Compound & Symmetry & System & Functional & Remark & Result & experimental value \\
\hline
Mn₁₆SnGe & C2/m, monoclinic & - & DFT-LDA & - & density of states N(E) averaged over approximately E_F ± 0.4 eV 1.226 states/eV per atom & - \\
Co₂Cu₂NiAl₅ & P-1, triclinic & - & GGA-PBEsol & - & density of states N(E) averaged over approximately E_F ± 0.4 eV 0.450 states/eV per atom & - \\
Hf₂TaPtS₈ & P3m1, trigonal & - & vdW-DF-C09 & - & density of states N(E) averaged over approximately E_F ± 0.4 eV 0.219 states/eV per atom & - \\
ZrSeTe & P21/m & - & DFT-LDA & - & density of states N(E) averaged over approximately E_F ± 0.4 eV 0.229 states/eV per atom & - \\
TiNbMn₄ & P-3m1, trigonal & - & HSE06 hybrid DFT & - & density of states N(E) averaged over approximately E_F ± 0.4 eV 0.802 states/eV per atom & - \\
W₃MoSe₄Te₄ & Pm, monoclinic & +3% (001) biaxial strain & r2SCAN+D3(BJ) & - & density of states N(E) averaged over approximately E_F ± 0.4 eV 0.292 states/eV per atom; E(ε) − E(0) 23.43 meV atom⁻¹; mean biaxial stress (tension positive) 4.975 GPa & - \\
LiMnAu₂ & Fm-3m, cubic & two-up, two-down spin sequence & r2SCAN meta-GGA & - & density of states N(E) averaged over approximately E_F ± 0.4 eV 0.373 states/eV per atom; maximum local spin moment 4.120 μ_B & - \\
USn₃ & P4/mmm, tetragonal & - & GGA-PBEsol & - & density of states N(E) averaged over approximately E_F ± 0.4 eV 1.616 states/eV per atom; highest Γ-point phonon frequency of the simulation cell 157.7 cm^-1; maximum local spin moment 1.850 μ_B & - \\
MgHfRh4Zn2 & P4/mmm & P4/mmm order with 100% unlike pairs & DFT-LDA & - & density of states N(E) averaged over approximately E_F ± 0.4 eV 0.403 states/eV per atom & - \\
Cu₂HgPbS₃Se & Cc, monoclinic & - & HSE06 hybrid DFT & - & density of states N(E) averaged over approximately E_F ± 0.4 eV 0.162 states/eV per atom & - \\
Pd3Ni3GeSi5 & P4mm & -3.6% uniaxial strain along [110], other dimensions held & r2SCAN+rVV10 & - & density of states N(E) averaged over approximately E_F ± 0.4 eV 0.273 states/eV per atom; E(ε) − E(0) 17.39 meV atom⁻¹; stress along the uniaxial loading direction (positive for tension) -12.44 GPa & - \\
Ti₂CuAl₃ & P6₃/mmc, hexagonal & +2.4% [11-20]/[0001] shear strain & GGA-PBEsol & - & density of states N(E) averaged over approximately E_F ± 0.4 eV 0.817 states/eV per atom; spin polarisation of the electronic states near the Fermi level -6.22 %; maximum local spin moment 0.264 μ_B; E(ε) − E(0) 2.327 meV atom⁻¹; shear stress σ_s 2.099 GPa & - \\
La₂SbSe & R-3m, rhombohedral & - & TM & - & density of states N(E) averaged over approximately E_F ± 0.4 eV 0.437 states/eV per atom & - \\
NpGa₃ & P4/mmm, tetragonal & uniaxial strain ∥ [110]: +0.75% & r2SCAN meta-GGA & not the ground state & density of states N(E) averaged over approximately E_F ± 0.4 eV 0.596 states/eV per atom; maximum local spin moment 3.594 μ_B & unstrained NpGa3 (Pm-3m): ordered moment = 1.5 μB (for Np, Mössbauer spectroscopy) \\
Ir2Ni2Cu2AlGa5 & I4mm & at 16 GPa & r2SCAN meta-GGA & - & density of states N(E) averaged over approximately E_F ± 0.4 eV 0.249 states/eV per atom & - \\
Cu2ZnPbS4 & Ama2 & - & r2SCAN meta-GGA & - & density of states N(E) averaged over approximately E_F ± 0.4 eV 0.360 states/eV per atom & - \\
Ta₄CoCu₃Al₄ & Amm2, orthorhombic & 15 GPa & GGA-PBEsol & - & density of states N(E) averaged over approximately E_F ± 0.4 eV 0.697 states/eV per atom & - \\
BaMg2LaFe & Imma & C2/m order & r2SCAN meta-GGA & - & density of states N(E) averaged over approximately E_F ± 0.4 eV 0.710 states/eV per atom; total-energy difference E − E(ordered P4/mmm) 54.38 meV atom⁻¹ & - \\
NbV2Se4Te2 & P3m1 & spins alternating (11-20) planes & MS-B86bl & - & density of states N(E) averaged over approximately E_F ± 0.4 eV 0.632 states/eV per atom; maximum local spin moment 0.819 μ_B & - \\
Ti₃GeN₂ & P6₃/mmc, hexagonal & - & HSE06 hybrid DFT & - & density of states N(E) averaged over approximately E_F ± 0.4 eV 0.315 states/eV per atom & - \\
Cd4Zn2S3Se3 & C2/m & - & vdW-DF-cx & - & density of states N(E) averaged over approximately E_F ± 0.4 eV 0.194 states/eV per atom & - \\
SrCa3Hf4Sb8 & R-3m & at 4 GPa & HSE06 hybrid DFT & - & density of states N(E) averaged over approximately E_F ± 0.4 eV 0.163 states/eV per atom & - \\
Ba₄Sn₂As₅ & P2/m, monoclinic & - & HISS & - & density of states N(E) averaged over approximately E_F ± 0.4 eV 0.365 states/eV per atom & - \\
Mg₂N₂S & C2/m, monoclinic & - & GGA-PBEsol & - & density of states N(E) averaged over approximately E_F ± 0.4 eV 0.381 states/eV per atom & - \\